DFT results

zincblende cadmium(II) sulfide [F4̄3m] | DFT (PBE) | volume: 26.1 Å³ per atom [experiment: volume 24.81 Å³/atom (diffraction)]
TaNbCN [P3m1], -2.4% biaxial strain in the (0001) plane | DFT (PBEsol) | volume: 10.3 Å³ per atom
N₂TaV [P6̄] | DFT (PBEsol) | volume: 10.1 Å³ per atom
zinc phosphide (Zn₃P₂) [Pn3̄m] | DFT (PBEsol) | volume: 18.3 Å³ per atom [experiment: Zn3P2 (P42/nmc): volume 18.59 Å³/atom (diffraction)]
B2 CuSc | DFT (r2SCAN) | volume: 17.0 Å³ per atom [experiment: volume 17.26 Å³/atom (diffraction)]
N₃Nb₂Ta [C2/m], under an applied pressure of 10 GPa | PET-OMat-S (machine-learned potential) | volume: 10.7 Å³ per atom
CHf₂N₂Zr [C2/m], ordered Immm structure | DFT (PBEsol) | volume: 11.8 Å³ per atom
GeN₄SiSn [Pm], +1% strain applied along the [100] axis | DFT (PBEsol) | volume: 12.8 Å³ per atom
MgMn6Sn6 [P6/mmm], no spin | DFT (PBE) | volume: 16.7 Å³ per atom
Cd₃HgTe₄ [Cm] | PET-OMat-S+D3(BJ) (machine-learned potential) | volume: 34.8 Å³ per atom
LiPdCu [Imma] | SevenNet-0 (machine-learned potential) | volume: 15.5 Å³ per atom
CoNiPdPt [Pm], -0.5% (001) biaxial strain | EAM (force field) | volume: 12.8 Å³ per atom
half-Heusler PtSbSc | DFT (PBEsol) | volume: 21.0 Å³ per atom
magnesium metatitanate (MgTiO₃) [R3m] | DFT (PBEsol) | volume: 11.6 Å³ per atom [experiment: MgTiO3 (R-3): volume 10.25 Å³/atom (diffraction)]
vanadium disulfide (VS₂) [Pa3̄] | DFT (PBEsol) | volume: 15.8 Å³ per atom
S₃SeSn₂ [P3m1] | DFT (LDA) | volume: 22.2 Å³ per atom